matlockite-type ClLaO / vdW-DF3-opt2 / atomic volume: 19.2 A^3/atom; vs lab value: volume 19.46 Å³/atom (diffraction)
LuZr3 (space group Pm-3m) / GGA-PBE / atomic volume: 24.3 A^3/atom
Rb2Zn3S4 (space group Ibam) / HSE / atomic volume: 24.6 A^3/atom
Li2NiO4V (space group Cm) / r²SCAN / atomic volume: 8.5 A^3/atom
Ta2PdH2 (space group I4/mmm) / GGA-PBE / atomic volume: 11.0 A^3/atom
Cu3Au-type MnNi3 / r²SCAN / atomic volume: 11.2 A^3/atom; vs lab value: volume 11.60 Å³/atom (diffraction)
CLuNU (space group P4/mmm) / r²SCAN / atomic volume: 14.5 A^3/atom
F5SnTl3 (space group I4) / GGA-PBEsol / atomic volume: 20.6 A^3/atom
Al4Ca (space group I4/mmm) / r²SCAN / atomic volume: 21.0 A^3/atom
La2PdSe4 (space group P4/mmm) / r²SCAN+rVV10 / atomic volume: 26.7 A^3/atom
Cs2KCuF6 (space group Fm-3m) / r²SCAN+rVV10 / atomic volume: 17.5 A^3/atom
KRh2Te2 (space group I4/mmm) / r²SCAN+rVV10 / atomic volume: 24.4 A^3/atom
ClCu (space group F-43m), spin-unpolarized / r²SCAN / atomic volume: 51.3 A^3/atom; vs lab value: ClCu (P63mc): volume 21.25 Å³/atom (diffraction)
Ir4LaLuP4 (space group P4mm) / r²SCAN / atomic volume: 16.4 A^3/atom
Cu10Gd2P7 (space group R-3m) / r²SCAN / atomic volume: 15.6 A^3/atom
Bi2Br13Mn2Tl3 (space group P1) / r²SCAN / atomic volume: 35.4 A^3/atom
AgO3Sb (space group Im-3) / r²SCAN / atomic volume: 12.0 A^3/atom; vs lab value: AgO3Sb (Fd-3m): volume 13.44 Å³/atom (298 K, diffraction)
FeIr5Mn3Sc (space group I41md) / r²SCAN / atomic volume: 14.2 A^3/atom
Rb3S3Tb (space group C2/m) / r²SCAN / atomic volume: 36.9 A^3/atom
AgCu(SeO3)2 (space group P21/m) / r²SCAN / atomic volume: 12.7 A^3/atom
Tl2HfBr6 (space group P21/c) / r²SCAN+rVV10 / atomic volume: 31.7 A^3/atom
BeCo (space group Pm-3m) / r²SCAN / atomic volume: 8.5 A^3/atom; vs lab value: volume 8.85 Å³/atom (diffraction)
CaO2H2 (space group P21/c) / GGA-PBE / atomic volume: 9.9 A^3/atom; vs lab value: CaO2H2 (P-3m1): volume 10.96 Å³/atom (diffraction)
Co2Cr3O8 (space group R-3m) / r²SCAN / atomic volume: 10.4 A^3/atom
AlDy2Ge2 (space group P4/mbm) / r²SCAN / atomic volume: 20.8 A^3/atom; vs lab value: volume 21.14 Å³/atom (295 K, diffraction)
BBe2MgO12P3 (space group P1) / HSE / atomic volume: 11.0 A^3/atom
MnO4S (space group Pmn21) / r²SCAN+U / atomic volume: 12.3 A^3/atom; vs lab value: MnO4S (Cmcm): volume 12.09 Å³/atom (diffraction)
AlCeNi2U (space group Cmmm) / r²SCAN / atomic volume: 18.7 A^3/atom
BaF2 (space group P21) / GGA-PBE / atomic volume: 20.1 A^3/atom; vs lab value: BaF2 (Fm-3m): volume 19.86 Å³/atom (diffraction)
Ag2NaO4P (space group I-42m) / r²SCAN / atomic volume: 13.9 A^3/atom
Br2CsF (space group P21/m) / r²SCAN+rVV10 / atomic volume: 34.7 A^3/atom
K2Co3V2O8(OH)2 (space group C2/m) / r²SCAN+U / atomic volume: 12.1 A^3/atom